DFT results

- Pt2Re (Cmcm): r2SCAN-L average volume per atom 15.2 Å³/atom
- Ta2CB (P-6m2): GGA-PBEsol average volume per atom 13.5 Å³/atom
- OsZr (R-3m): LDA average volume per atom 16.7 Å³/atom [observed: OsZr (Pm-3m): volume 17.37 Å³/atom (diffraction)]
- Ta8Si3Ge (P422): OFR2 average volume per atom 16.0 Å³/atom
- Al2Ag2SSe3 (C2), under uniaxial strain of +2.4% in the [100] direction: OFR2 average volume per atom 23.3 Å³/atom
- BaOCl (C2/m): MACE-MPA-0+D3(BJ) (machine-learned potential) average volume per atom 24.5 Å³/atom
- Hg4Mg2Se5S (Cm), ε_biax = +0.75% in the (100) plane: SevenNet-l3i5 (machine-learned potential) average volume per atom 29.1 Å³/atom
- Cu3NbMg2 (P4/mmm): HSE average volume per atom 15.3 Å³/atom
- ZnIrMo2 (P4/mmm): BEEF-vdW average volume per atom 15.1 Å³/atom
- In2Pd3Au (Amm2): GGA-PBEsol average volume per atom 16.6 Å³/atom
- Cs6B2AsP3 (P1): r²SCAN average volume per atom 37.9 Å³/atom
- KRb3Sr4Bi4 (I4mm): HSE average volume per atom 47.8 Å³/atom
- AlNb2 (I4/mmm): r²SCAN average volume per atom 17.4 Å³/atom
- Pt2Zr3HfN2 (P3m1): GGA-PBEsol average volume per atom 15.3 Å³/atom
- Ta2Al3In (Fmmm): r2SCAN+SOC average volume per atom 22.1 Å³/atom
- GdCuO2 (P63/mmc), at 4.5 GPa: GGA-PBEsol average volume per atom 15.2 Å³/atom
- Au3Hf2Mg (P4/mmm): PET-OMat-S (machine-learned potential) average volume per atom 19.1 Å³/atom
- beta-AlPt: rVV10+SOC average volume per atom 15.0 Å³/atom
- HgCdMg2Se4 (I-4): MACE-MPA-0 (machine-learned potential) average volume per atom 28.8 Å³/atom
- CdZnTe2 (Pmc21): r2SCAN+D4 average volume per atom 31.4 Å³/atom
- HgRuMo (I4mm): HSE average volume per atom 16.5 Å³/atom
- Al2Ge2O7 (C2/m): LDA average volume per atom 10.4 Å³/atom [observed: Al2Ge2O7 (C2/c): volume 11.39 Å³/atom (diffraction)]
- Hg3Mg2Se3Te2 (R3m): N12 average volume per atom 30.4 Å³/atom
- InAl3P2SbAs (Amm2): r2SCAN0 average volume per atom 24.0 Å³/atom
- OsRuFe2P8 (C2/m): GGA-PBEsol average volume per atom 13.4 Å³/atom
- Al2Sr3As4 (C2/c), pressure: 1.5 GPa: GGA-PBEsol average volume per atom 25.5 Å³/atom
- GaAgV2 (P4/mmm): r²SCAN average volume per atom 14.4 Å³/atom
- CsHO (Cmc21), ε_biax = +1.5% in the (001) plane: r²SCAN average volume per atom 18.8 Å³/atom
- Al2AsSb (P3m1), ε_biax = +1% in the (0001) plane: r2SCAN+rVV10 average volume per atom 26.3 Å³/atom
- wurtzite InN (P63mc), -2.4% uniaxial strain along [11-20]: GGA-PBEsol average volume per atom 15.3 Å³/atom [observed: unstrained InN (P63mc): volume 15.39 Å³/atom (diffraction)]
- Na2ClBr (R-3m): GGA-PBEsol average volume per atom 24.0 Å³/atom
- WMo3O12 (Pm): HISS average volume per atom 13.8 Å³/atom